Calculated properties

the gas-phase ion-pair formation e⁻ + Mg(NH2)(NEt2) → Mg(NH2)⁻ + NEt2⁺ (rearranged) + e⁻ was studied in ωB97M-V//ωB97X-D3(BJ) (remark: not checked against measurements), where its minimum energy thermochemically required for the reaction at 0 K equals 7.11 eV. Within DFT-PBEsol, the band of the bend of OH bonded to Si (mixed with the Si-O stretch of OH bonded to Si; the 3rd highest in wavenumber of 3 such; 2 modes per cell) at the reacting site after the step O-H* + SiMe3Cl → O-SiMe3* + HCl on amorphous SiO2 with a surface OH density of 4.1 nm⁻² (1.5 nm² per periodic cell) (remark: not checked against measurements; one small patch, and a learned potential made the glass; the product may have lower forms; rough, from few k-points) is found to have a sum of the two in-plane components of the infrared intensity per cell of 690 km/mol. Within ωB97M-V/C-PCM//B3LYP-D4 with no outer waters, the aqueous equilibrium [MoO3(OH)]⁻ + C4H6O6 ⇌ [MoO2(C4H4O6)(OH)(H2O)]⁻ (ligand, in any protonation state: L-tartrate) (remark: not checked against measurements, and ωB97M-V/SMD's mean absolute error on binding constants is 8.1 log units) is found to have a log10(K_eq) at T = 25 °C of 5.8. Adsorbed atomic C on the (0001) surface of Ru (P63/mmc) (unreconstructed, with the A step (close-packed, with a square microfacet), on the vicinal (01-19) surface with terraces 10.5 Å wide on average, between A and B steps in turn, one C per 8.1 Å of step, with C at the step, in an hcp hollow, bonded to 2 Ru of the step's foot and 1 Ru of the terrace) was studied in DFT-PBEsol (remark: not checked against measurements; on a coarse k-mesh; may be a saddle), where its energy relative to the most stable step site equals 0.19 eV. Within rev-vdW-DF2, the band of the antisymmetric N-H stretch of NH2 bonded to Si (2 modes per cell) at the reacting site after the step N-H* + HfCl4 → N-HfCl3* + HCl on Si(100)-(2×1), with one NH2 and one H on each dimer, and every NH2 on the same side of the row (1.2 nm² cell) (remark: not checked against measurements; the product may have lower forms) is found to have an infrared intensity per cell for polarization perpendicular to the surface of 2.9 km/mol. Within harmonic transition-state theory on rev-vdW-DF2, breakdown of Rh(CH2CHCH2)3* into Rh(CH2CHCH2)2* and CH2CHCH2* on an Rh(111) surface carrying a preadsorbed O layer of 10.2 atoms per nm² (slab cell with a surface area of 1.57 nm²) (remark: this method missed its lab check on clean surfaces' barriers; the path may rise further; any barrier to entering the layer is left out; only an estimate, as no saddle converged; may be too fast, as any rise to the separated fragments isn't counted) is found to have a base-10 logarithm of the reaction probability per incident gas molecule at 300 °C, if not blocked by the layer of 0.0. Experiment gives YS (Fm-3m) a = 5.492 Å. Within RPBE, B1 yttrium monosulfide is found to have an a-axis lattice constant of 5.576 angstrom. Within DFT-HSE06, Si-site Mn (Mn(Si)) in 4H-silicon carbide (4H polytype, charge -1, spin 2, on the quasi-cubic site of Si, about Cs symmetry, nucleus: Mn with 4 C at 2.01 to 2.04 Å, part of the defect and with the most spin) (remark: transition-metal guests' couplings missed their lab check; the orbital term is left out, and may be large) is found to have an isotropic ⁵⁵Mn HFC a_iso of -74.0 MHz and a ⁵⁵Mn anisotropic hyperfine coupling b (A∥ = a + 2b) of -20.4 MHz. the gas-phase reaction HfCpCl3 + SiH3OSiOSiH3 → Hf(SiCl(OSiH3)2)CpCl2 (second reactant: a molecular model of a twofold Si, which is a silylene; surface modeled: silica) was studied in PBE0-D3(BJ)//ωB97X-D3(BJ) (remark: not checked against measurements; another of the model's groups binds in the highest saddle, which may lie too low), where its enthalpy change at 298 K from the separated reactants to the singlet activated complex of step 2 of 2 equals -70.3 kJ mol⁻¹. Within PBE0-D3(BJ)//ωB97X-D3(BJ), the gas-phase dissociative electron attachment e⁻ + Sb(iPr)Cl2 → Sb(iPr)Cl + Cl⁻ (remark: not checked against measurements) is found to have a minimum energy thermochemically required for the reaction at 0 K of -0.05 eV. The reaction AlH* + 2 F* → Al vacancy + AlHF2(g) at a top Al atom (originally bonded to 2 O and 2 F) on amorphous-phase Al2O3, θ(F) = 7.2 nm⁻² (1.11 nm² slab cell) was studied in RPBE//r2SCAN+rVV10 (remark: not checked against measurements; one patch of a glass that a learned potential made; the surface is metastable, as it has a lower form), where its etch product desorption energy equals 1.61 eV. Within RPBE, adsorbed Ag cluster of size n = 3 on Ir(111) (most stable configuration found, no reaction with the surface) (remark: the same calculation in r2SCAN+rVV10 missed its lab check) is found to have an energy per atom to break the cluster up completely into isolated adatoms on the surface of 0.03 eV, a reaction energy for cluster(N) → cluster(N−1) + isolated adatom, all adsorbed of 0.09 eV, an E_f/atom, referenced to the bulk metal of -0.06 eV and a binding energy per atom relative to free atoms (positive = bound) of 2.07 eV. Within rev-vdW-DF2, the band of the O-H stretch of hydrogen-bonded OH2 bonded to Al (the 2nd highest in wavenumber of 6 such; one mode per cell) on AlN(0001), with OH on three in four of the top Al atoms and H2O on the rest (1.0 nm² cell) (remark: the slab has an unscreened polarization field) is found to have a mean bond length ⟨r⟩ of the stretching bonds of 1.019 angstrom. The initial uptake of (2,4-dimethylpentadienyl)(ethylcyclopentadienyl)ruthenium after the inhibitor 3-hexyne (100 Pa; a layer with a one-molecule gap in each cell wherever it stays) on bare TiN(100) compared with a-Si3N4 terminated by 4.3 NH2 and 4.3 NH groups per nm² (P_prec = 10 Pa) was studied in transition-state theory on rev-vdW-DF2//r2SCAN+rVV10 (no better than guessing on published processes) (remark: this method missed its lab check on sticking probabilities; first steps on ideal surfaces, not a film's selectivity; one patch of a glass that a learned potential made; the limits are for a further step that takes 1 s or no time; the slab has a lower form; this approach missed its lab check on selectivity; uptake on Si3N4 may be too low; uptake on TiN(100) may be too low), where its lower limit of lg(r_TiN(100)/r_Si3N4) at 150 °C equals 0.1, its lower limit of lg(r_TiN(100)/r_Si3N4) at 250 °C equals 3.3, its upper-bound log10 uptake-rate ratio TiN(100)/Si3N4 at 150 °C equals 10.7 and its upper-bound log10 uptake-rate ratio TiN(100)/Si3N4 at 250 °C equals 7.4. interstitial Ru in a-Si:H with 10 at.% H (most stable site in each amorphous cell, cell-averaged) was studied in DFT-r2SCAN (remark: not checked against measurements; a learned potential made the glass; an electronic state is unsure; charge or spin leaves the guest in some cells; inside a band), where its (2+/+) level relative to the valence band maximum equals -0.17 eV. H_i in amorphous InGaZnO4 with a low mass density of 5.53 g/cm³ (168-atom cell, configuration 2) was studied in r2SCAN + transition-state theory (remark: a learned potential made the glass; the activation energy is too high, to judge by measurements), where its Arrhenius activation energy of the defect diffusivity (q = +1, 100–400 °C) equals 1.27 eV and its log10 D_0 (cm²/s), q = +1, 100–400 °C equals -2.0.